Simulation summary

SrCuHfO4 [I4mm] by MACE-MPA-0 (machine-learned potential) (remark: without LO-TO splitting) → maximum zone-center phonon frequency (no LO-TO splitting) 633 cm-1
TlLiNiF$_{4}$ [I4mm] by PET-OMat-S (machine-learned potential) (remark: without LO-TO splitting) → maximum zone-center phonon frequency (no LO-TO splitting) 467 cm-1
SrCaTi$_{2}$O$_{6}$ [I$\bar{4}$2m] by HSE06 → calculated band gap 3.61 eV
Sn$_{2}$SSe [Pmm2] by SevenNet-0 (machine-learned potential) → ΔE$_{f}$ -0.42 eV/atom
HfSTe, atomically thin sheet, -1% equibiaxial in-plane strain by r2SCAN (remark: doubtful: the gap is so narrow that the bands may be crossed or inverted) → calculated band gap 0.13 eV
Zr$_{10}$SiAsSb$_{6}$ [P$\bar{3}$1m], +1% [0001] uniaxial strain by LDA → cell parameter a 8.496 angstrom, lattice parameter c 5.833 angstrom, crystal density 7.952 g/cm³, nearest-neighbor distance averaged over all atoms 2.800 angstrom, shortest bond length from Zr to its first coordination sphere 2.655 angstrom, distance from Zr to its farthest first-shell neighbor 3.141 angstrom
Cs$_{2}$Li$_{2}$TeSe$_{3}$ [P3m1], at a pressure of 0.5 GPa by PBE → volume per atom 35.6 Å³ per atom
TaTe$_{2}$, atomically thin sheet by PBEsol → nearest-neighbor distance averaged over all atoms 2.777 angstrom, height difference Δz between the highest and lowest atoms 3.676 angstrom, cell parameter a 3.605 angstrom, mean distance between the tellurium site and the 3 closest atoms 2.777 angstrom
HfNbCN [P4/mmm] by PBE → ΔE$_{f}$ -1.13 eV/atom
Nb$_{2}$WRuO$_{8}$ [Cmm2] by PET-OMat-S (machine-learned potential) → volume per atom 11.9 Å³ per atom
KScTi2O6 [Amm2] by PBEsol → directional harmonic mean hole mass ⟨1/m$_{h}$*⟩⁻¹ 1.706 m_0
MoP [P$\bar{6}$m2], -2.4% [0001] uniaxial strain by LDA (VWN) → near-Fermi-level density of states (DOS, window half-width ≈ 0.2 eV) 0.409 states/eV per atom, mean Fermi velocity ⟨v$_{F}$⟩ 6.021 10⁵ m/s
α-BeCl2 [Ibam], +1% biaxial strain in the (100) plane by r2SCAN+D3(BJ) → volume per atom 22.1 Å³ per atom [experimental value: unstrained BeCl2 (Ibam): volume 22.58 Å³/atom (diffraction)]
CaLa$_{2}$Hf [P$\bar{3}$m1] by PBE → volume per atom 33.5 Å³ per atom
PtGeSeTe [P4/mmm] by PET-OMat-S (machine-learned potential) → elastic modulus C$_{44}$ 16.04 GPa, Hill-averaged Poisson ratio 0.329, longitudinal acoustic velocity (polycrystalline average) 3.736 km s⁻¹, polycrystalline transverse sound velocity 1.886 km s⁻¹, elastic-constant Debye temperature T$_{D}$ 225.8 K
Bi4PO4Cl [C2/m] by PBE → calculated band gap 0.47 eV
Sn$_{3}$SiGe$_{4}$ [P$\bar{4}$3m] by PET-MAD-S 1.6 (machine-learned potential) → bulk modulus B$_{0}$ 55 GPa
TlAlH4 [I4/mcm], +1.5% biaxial strain in the (001) plane by CHGNet 0.3.0 (machine-learned potential) → volume per atom 11.9 Å³ per atom
FePd$_{6}$Au [P4/mmm], under biaxial strain of +1% in the (110) plane by PBE → near-Fermi-level density of states (DOS, window half-width ≈ 0.2 eV) 0.989 states/eV per atom, spin polarization near E$_{F}$ -33.51 %, max. atomic spin moment m$_{s}$ 3.305 μ_B, strain energy 2.493 meV/atom, mean in-plane normal stress in the tension-positive convention 2.593 GPa
RuSi$_{2}$ [Fm$\bar{3}$m] by r2SCAN → density of states at the Fermi level 0.792 states/eV per atom, mean Fermi velocity ⟨v$_{F}$⟩ 5.465 10⁵ m/s
NiSi [Pmmn] by PBEsol (remark: without LO-TO splitting) → maximum zone-center phonon frequency (no LO-TO splitting) 414 cm-1 [experimental value: NiSi (Pnma): highest zone-centre phonon 398 cm⁻¹ (film, Raman scattering at room temperature)]
Li$_{2}$CrTe$_{2}$ [P$\bar{4}$m2] by PBEsol → net magnetic moment μ 0.80 Bohr magnetons per atom
Sr$_{2}$Pd$_{2}$In [C2/c], +0.8% [001] uniaxial strain by PET-OMat-S (machine-learned potential) → volume per atom 26.4 Å³ per atom [experimental value: unstrained Sr2Pd2In (C2/c): volume 25.54 Å³/atom (diffraction)]
Sn$_{3}$S$_{5}$Se [P3m1], under biaxial strain of -0.75% in the (0001) plane by PBE+D3(BJ) → cell parameter a 3.669 angstrom, lattice parameter c 17.62 angstrom, crystal density 4.813 g/cm³, nearest-neighbor distance averaged over all atoms 2.594 angstrom, shortest bond length from Sn to its first coordination sphere 2.582 angstrom, distance from Sn to its farthest first-shell neighbor 2.680 angstrom